{"formula": "scheelite scandium vanadate", "case": "Ni incorporated on the vanadium sublattice, substituted fraction x = 1/4", "xc": "HSE06", "remark": "doubtful", "calculated largest eigenvalue gap in the neighborhood of the Fermi level [eV]": 1.232, "expt.": "undoped ScVO4 (I41/amd): optical gap = 3.49 eV (77 K, lowest band of the luminescence excitation spectrum)"}
{"formula": "monoclinic Cd2Cu2Cs2Se3S", "sg": "Cm, no. 8", "xc": "LDA", "volume [Å3/atom]": 27}
{"formula": "(110)-oriented tetragonal Rh5Ir3 surface", "sg": "P4/mmm, no. 123", "case": "7.6 Å thick layer", "xc": "HSE06", "density of states within about 0.2 eV of the Fermi energy [states/eV per atom]": 1.240}
{"formula": "Cs5AuAsP", "sg": "R3m", "xc": "PET-OMAD-S (machine-learned potential)", "arithmetic mean of the Voigt and Reuss shear moduli [GPa]": 6.76, "Young's modulus (Voigt–Reuss–Hill average) [GPa]": 18.01, "highest Γ-point phonon frequency of the simulation cell [cm^-1]": 296.4, "E_mix (ref. Cs5AuAs2 and Cs5AuP2, both R-3m) [meV per atom]": -0.195, "isotropic Poisson ratio (VRH)": 0.332, "isotropic aggregate V_P [km/s]": 2.222}
{"formula": "ScPtGaAl", "sg": "Cmc21", "xc": "PBEsol", "heat of formation [eV per atom]": -1.0}
{"formula": "HfZrO4", "sg": "I41md", "case": "Sb substituting for Hf, 1 in 4", "xc": "SCAN+rVV10", "M_tot per cell [μ_B]": 1, "largest local magnetic moment (spin contribution) [μ_B]": 0.280}
{"formula": "RhZn7", "sg": "Fm-3m", "case": "Ir substituting for Rh, 1 in 4", "xc": "r2SCAN", "substitutional energy [eV]": 0.5}
{"formula": "trigonal NbGe2 (niobium digermanide)", "sg": "P3_212, no. 153", "case": "Bi incorporated on the Ge sublattice, substituted fraction x = 1/18", "xc": "AM05", "remark": "doubtful: it includes the strain energy of another functional's geometry", "substitutional energy [eV]": 1.9}
{"formula": "(100)-oriented tetragonal PtCs2F4Cl2 surface", "sg": "I4/mmm, no. 139", "case": "7.0 Å thick layer", "xc": "PBEsol", "calculated direct gap E_g,dir [eV]": 2.121}
{"formula": "tetragonal Zn2CuTa", "sg": "P4mm, no. 99", "case": "Hg incorporated on the Zn sublattice (next to 4 Ta and 8 Zn), substituted fraction x = 1/16", "xc": "r2SCAN-L", "remark": "doubtful: it includes the strain energy of another functional's geometry", "substitutional energy [eV]": 1.0}
{"formula": "trigonal ZrHfCS", "sg": "P-3m1, no. 164", "case": "Se incorporated on the S sublattice, substituted fraction x = 1/8", "xc": "r2SCAN", "density of states within about 0.4 eV of the Fermi energy [states/eV per atom]": 0.211}
{"formula": "monoclinic ZnCd2MgO4", "sg": "Cm, no. 8", "case": "N incorporated on the O sublattice (site 6 of 8), dopant: N, 12.5%", "xc": "PBEsol", "calculated E_LUMO − E_HOMO [eV]": 0.000}
{"formula": "hexagonal Mn3Ge", "sg": "P6_3/mmc, no. 194", "case": "Be incorporated on the Ge sublattice, dopant: Be, 25%", "xc": "LDA", "remark": "doubtful: the cells may be in different spin or electronic states, so their differences needn't come from the stated change", "density of states within about 0.4 eV of the Fermi energy [states/eV per atom]": 1.187, "spin polarisation in the vicinity of the Fermi level [%]": 2.82, "M_tot per cell [μ_B]": 0.955, "largest local magnetic moment (spin contribution) [μ_B]": 1.490}
{"formula": "Ni2TaTe3", "case": "Co incorporated on the Ni sublattice (9-fold site) in a sheet, substituted fraction x = 1/12", "xc": "HSE06", "density of states within about 0.4 eV of the Fermi energy [states/eV per atom]": 0.318}
{"formula": "(100)-oriented orthorhombic CuRbO2 surface", "sg": "Cmcm, no. 63", "case": "9.7 Å thick layer", "xc": "r2SCAN", "electron affinity [eV]": 2.7}
{"formula": "hexagonal SnCu3", "sg": "P6_3/mmc, no. 194", "case": "Pt incorporated on the Cu sublattice, dopant: Pt, 16.7%", "xc": "LDA", "density of states within about 0.4 eV of the Fermi energy [states/eV per atom]": 0.349}